DFT results

Cu₂O₂Sr (space group I4₁/amd), ε_biax = -1% in the (100) plane by HSE06 -> calculated Eg 3.2 eV [measured: unstrained Cu2O2Sr (I41/amd): band gap 3.3 eV]
Mg₂S₄Sn (space group P3̄m1) by HSE06 -> calculated Eg 2.8 eV [measured: Mg2S4Sn (orthorhombic, Pnma): band gap 2.05 eV (approximate)]
Pb₂SeSn₃Te₅Zn (space group Cm) by r2SCAN -> calculated Eg 0.7 eV
lead telluride (space group P6₃/mmc) by PBEsol -> calculated Eg 1.0 eV [measured: PbTe (NaCl type, Fm-3m): band gap 0.29 eV (at L)]
La₂NiSb (space group Pnma), ε_[001] = -1%, uniaxial by HSE06 -> calculated Eg 0.0 eV
BaIrK₂O₄ (space group I4̄m2) by r²SCAN0 -> calculated Eg 3.6 eV
Y4H11F (space group Cm) by HSE06 -> calculated Eg 0.9 eV
mercury telluride (space group F4̄3m), ε_biax = -1% in the (110) plane by LAK -> calculated Eg 0.0 eV [measured: unstrained HgTe (F-43m): band gap 0.0 eV (300 K)]
ordered Cs₁.₅Rb₀.₅IrClBr₅ (space group Pmm2), external pressure of 4 GPa by HSE06 (remark: doubtful: the run may have ended in a false, metastable or unconverged electronic or spin state) -> calculated Eg 0.0 eV
AlCu₆Ti₅ (space group Immm), ε_biax = +0.8% in the (010) plane by HSE06 -> calculated Eg 0.0 eV
NaLiZnS2 (space group P3m1), +1.5% biaxial strain in the (0001) plane, other dimensions held by rSCAN -> calculated Eg 2.3 eV [measured: unstrained NaLiZnS2 (alloy, P-3m1): band gap 3.41 eV (UV-Vis transmission)]
C₈H₈N₁₈O₈ (space group P1̄), under biaxial strain of +2% in the (001) plane, other dimensions fixed by HSE06+D3 -> calculated Eg 3.0 eV
GeHfPt (space group Pnma), lattice parameters set to WPtGe values by HSE06 -> calculated Eg 0.0 eV
CdO₃Sr₂ (space group Immm) by PBEsol+D3(BJ) -> calculated Eg 1.9 eV
ordered Sn₀.₃₇₅Si₀.₆₂₅C (space group P3m1), external pressure of 1.5 GPa by HSE06 -> calculated Eg 0.0 eV
Co₂CuSn₂ (space group Pmma), ε_biax = -0.8% in the (100) plane by r2SCAN -> calculated Eg 0.0 eV
Mo4W5 (space group C2/m), -3% biaxial strain in the (001) plane by AM05 -> calculated Eg 0.0 eV
C₆H₃Cl₂NO₂ (space group P2₁/m), external pressure of 2 GPa by DSH -> calculated Eg 4.4 eV
Mg4TeSeS10 (space group P-1) by HSE06 -> calculated Eg 0.0 eV
C₆H₂Br₂N₂O (space group P2₁2₁2₁), external pressure of 3 GPa by GW (G0W0 from PBEsol) -> calculated Eg 3.5 eV
AsInS₄ (space group I4̄) by HSE06 -> calculated Eg 3.2 eV
IrPtRu₄W₂ (space group P1) by HISS -> calculated Eg 0.0 eV
BaGa₄O₇ (space group Pmn2₁), ε_biax = +1% in the (001) plane by LDA -> calculated Eg 2.9 eV
RbZn4As3 (space group P4/mmm), -0.5% biaxial strain in the (001) plane by HSE06 -> calculated Eg 0.7 eV [measured: unstrained RbZn4As3 (P4/mmm): band gap 0.58 eV (polycrystal, Arrhenius fit of intrinsic resistivity above 595 K)]
neptunium monosulfide (space group Fm3̄m) by OFR2 -> calculated Eg 0.0 eV
NiS₄Ti₂ (space group C2/m) by PBEsol -> calculated Eg 0.0 eV
NaTiS2 (space group P-3m1), at 15 GPa by HSE06 -> calculated Eg 0.0 eV
Co₂FeGa₄ (space group I4/mmm), ε_biax = -1.2% in the (001) plane by PBEsol -> calculated Eg 0.0 eV
ordered CuGa₀.₅Al₀.₅S₂ (space group I4̄), ε_[110] = -1.5%, uniaxial by HSE06 -> calculated Eg 2.7 eV
AlBPSb (space group Pm), ε_biax = -2% in the (001) plane by HSE06 -> calculated Eg 0.0 eV
CaLaPd2Pb2 (space group P-3m1) by r2SCAN -> calculated Eg 0.0 eV
Nb₂Se₁₀Zr₃ (space group C2/m) by sX-LDA -> calculated Eg 0.0 eV